First-principles data

- ZrSn3S7Se in R3m: DFT (r2SCAN) theoretical minimum vertical band gap 0.991 eV
- AgF, sheet, -1% biaxial strain in its plane: LAK theoretical minimum vertical band gap 2.103 eV
- Cu2S4TiZn in No. 82: hybrid DFT (HSE06) theoretical minimum vertical band gap 2.209 eV, Hill-averaged shear modulus GH 23.66 GPa, Hill-averaged Young's modulus 64.24 GPa, elastic constant C11 96.07 GPa, elastic constant C12 62.58 GPa, elastic constant C13 65.23 GPa
- PdS2Br6 in P-1: rev-vdW-DF2 theoretical minimum vertical band gap 1.127 eV
- barium magnesium tetrafluoride in No. 63, +3% axial strain along [010] at fixed cross-section: DFT (PBEsol) theoretical minimum vertical band gap 6.889 eV [experiment: unstrained BaMgF4 (Cmc21): optical gap 9.5 eV (absorption onset from transmission and excitation spectra)]
- HgNa4P2 in No. 166: DFT (LDA) theoretical minimum vertical band gap 0.961 eV
- strontium tungsten oxide in No. 13, -1.5% uniaxial deformation along [001]: hybrid DFT (HSE06) theoretical minimum vertical band gap 4.937 eV
- C5FeO5 in No. 15: DFT (r2SCAN) theoretical minimum vertical band gap 3.854 eV
- GaSiO3 in P-31m, +2.25% shear strain between [1-100] and [0001]: DFT (PBEsol) theoretical minimum vertical band gap 3.734 eV
- B4N5Sc in No. 82: DD-RSH-CAM theoretical minimum vertical band gap 5.807 eV
- ordered MgHf0.5Zr0.5N2 in No. 10, -2% (001) biaxial strain: DFT (r2SCAN) theoretical minimum vertical band gap 1.323 eV
- C6H6INO in P21, at 0.5 GPa: r2SCAN+D3(BJ) theoretical minimum vertical band gap 3.727 eV
- ordered Hg0.25Zn0.75Se in No. 121: hybrid DFT (HSE06) theoretical minimum vertical band gap 1.591 eV, hole conductivity effective mass (directional harmonic mean) 0.254 mₑ
- K2NaO9Ta3 in No. 164, -0.8% (0001) biaxial strain: DFT (r2SCAN) theoretical minimum vertical band gap 2.877 eV
- C8H6BrN3O2 in No. 2, ε_biax = +2.4% in the (001) plane, all other strains zero: rVV10 theoretical minimum vertical band gap 2.899 eV
- C7H5Br2NO2 in No. 2: HSE06+D3 theoretical minimum vertical band gap 3.876 eV